Computed values

According to PBE, C11Si (Cm) has an electron effective mass m* of 0.64 m_e.

At the revPBE level, BaPdZnAs2 (C2/m) ((001) plane strained biaxially by +2.4%) shows a DOS within ~0.2 eV of EF of 0.477 states/eV per atom.

At the LDA level, TlCaLaMoO6 (F-43m) shows a hole eff. mass (directional harmonic avg.) of 1.041 m_e.

At the PBE level, cesium strontium bromide (CsSrBr3) (Pnma) ((001) plane strained biaxially by +1%) shows a calculated direct gap Eg,dir of 4.508 eV.

According to PET-OMat-S (machine-learned potential), Zr6TiN7 (R-3m) ((0001) plane strained biaxially by +1.5%) has a mean atomic volume of 12.0 A^3/atom.

At the MACE-MPA-0 (machine-learned potential) level, CaCu5-type YCu5 shows a mean atomic volume of 15.2 A^3/atom. In the lab, it shows a volume of 14.76 Å³/atom (diffraction).

At the LDA level, CoNiAl2 (P4/mmm) ((100) plane strained biaxially by -1.2%) shows a softest optical mode frequency at q = 0 (negative if unstable) of 195.4 cm^-1.

According to PET-OMat-S (machine-learned potential), CoRu3GeSi3 (Pm) has a ΔEf of -0.44 eV atom⁻¹.

At the PBE+D3(BJ) level, ordered In0.5Ga0.5Se (P6_3mc) ((0001) plane strained biaxially by -0.5%) shows a perpendicular strain ε⊥ along the (0001) normal of 0.284 %.

According to PBE, FeSi-type ruthenium monosilicide (P2_13) has a Voigt-Reuss-Hill Poisson ratio ν_VRH of 0.284, a longitudinal wave speed cL in a polycrystal of 6.712 km/s, a transverse sound velocity vt of the polycrystalline aggregate of 3.684 km/s and a θD^el of 515.1 K.

According to CHGNet 0.3.0 (machine-learned potential), manganese(II) niobate (MnNb2O6) (P4_2/mnm) (uniaxially strained by +1.6% along [110]) has a strain-induced change in total energy of 1.890 meV atom⁻¹ and a longitudinal stress in uniaxial tension (+) or compression (−) of 3.173 GPa.

According to PBE, Ba2Mn2Sb3Bi (I4mm) ((001) plane strained biaxially by -3%) has a magnetic moment per atom of 0.00 Bohr magnetons per atom.

According to PBE, zinc metavanadate (ZnV2O6) (C2) (uniaxially strained by +1.5% along [001]) has an electron effective mass m* of 3.18 m_e.

According to PBE+D3(BJ), ordered MoS1.5Se0.5 (P3m1) (remark: without LO-TO splitting) has a maximum zone-center phonon frequency (no LO-TO splitting) of 461 cm^-1.

At the PBEsol level, TiRuCoNi (F-43m) shows a mean atomic volume of 12.5 A^3/atom.

At the rev-vdW-DF2 level, Ge2VSbTe5 (P3m1) shows a mean atomic volume of 27.8 A^3/atom.

At the rigid-ion Morse (force field) level, TiSi3O8 (Cmmm) ((100)-plane biaxial strain: -2.4%, cell clamped out of plane) shows a strain-induced change in total energy of 23.80 meV atom⁻¹ and an average in-plane normal stress (+ tensile, − compressive) of -19.02 GPa.

At the LDA level, Hf2ZrSSe5 (P3m1) ((0001)-plane biaxial strain: +1.6%, cell clamped out of plane) shows a strain-induced change in total energy of 5.234 meV atom⁻¹ and an average in-plane normal stress (+ tensile, − compressive) of 2.290 GPa.

According to PBE, Tl2AuInCl6 (P-3m1) has an electron effective mass m* of 0.64 m_e.

At the r2SCAN level, AgCuSnSe3 (Cm) (remark: doubtful) shows a DOS within ~0.2 eV of EF of 0.050 states/eV per atom.

At the HSE06 level, HfSiC2 (P3m1) shows a calculated direct gap Eg,dir of 1.616 eV.

At the PBEsol level, Co4AgPdSn2 (R3m) shows a ΔEf of 0.16 eV atom⁻¹.

According to WC, SrEuTi2O6 (Fm-3m) has an electronic density of states at the Fermi level N(EF) of 0.352 states/eV per atom, a spin polarization ratio near the Fermi energy of 62.39 % and a highest spin magnetic moment among all atomic sites of 6.568 Bohr magnetons.

According to PET-MAD-S 1.6 (machine-learned potential), ZnLa2P2Te (P-6m2) ((0001) plane strained biaxially by -0.75%) has a strain-induced change in total energy of 0.898 meV atom⁻¹ and an average in-plane normal stress (+ tensile, − compressive) of -0.565 GPa.